Computed values

According to DFT (PBEsol), Zn2CdHg3O6 (P1) has a volume of 15.0 Å3/atom.

At the r2SCAN+SOC level, ZrScFePd (I4/mmm) shows a net magnetization of 0.19 Bohr magnetons per atom.

According to HSE06 hybrid DFT, zinc-blende mercury(II) selenide (-3% biaxial (111) strain at constant perpendicular cell length) has a strain energy of 20.82 meV per atom and an average in-plane normal stress (+ tensile, − compressive) of -3.876 GPa.

At the vdW-DF-cx level, La2AuAg3 (Pmm2) (at 1 GPa) shows a computed energy gap of 0.00 eV.

At the B1WC level, Ba4SSe3 (Cmmm) (+1.2% (100) biaxial strain) shows a computed energy gap of 2.91 eV.

At the PET-MAD-S 1.6 (machine-learned potential) level, NaLiGeF6 (P312) shows a wavenumber of the lowest-lying optical phonon at the Brillouin zone centre (negative if imaginary) of 131.8 1/cm.

At the HSE06 hybrid DFT level, CaAlAsO (P63mc) shows a computed lowest direct bandgap of 3.209 eV and a hole effective mass mh* harmonically averaged over directions of 0.325 m_0.

At the evGW0@r2SCAN level, MgCdS2 (R3m) shows a computed energy gap of 3.48 eV.

According to HSE06 hybrid DFT, zinc orthosilicate-V has a computed energy gap of 4.22 eV. In experiments on Zn2SiO4 (willemite, R-3), the band gap is 5.4 eV.

According to rVV10, alpha-GeTe (R3m) has a lattice constant a of 4.271 Å, a c of 11.15 Å, a crystallographic density Dx of 5.663 g/cm³, an average nearest-neighbour interatomic distance of 2.873 Å and a shortest interatomic distance involving Ge of 2.873 Å. In the lab, GeTe (R3m) shows a = 4.17, c = 10.71 Å (rhombohedral) and a density of 6.19 g/cm³ (rhombohedral).

According to r2SCAN0, LaHBrI (R3m) (under 2 GPa pressure) has a computed energy gap of 5.33 eV.

According to BEEF-vdW, Sr2BN2Cl (R-3m) has a volume of 21.6 Å3/atom. Measurements on Sr2BN2Cl (Pnma) find a volume of 19.73 Å³/atom (diffraction).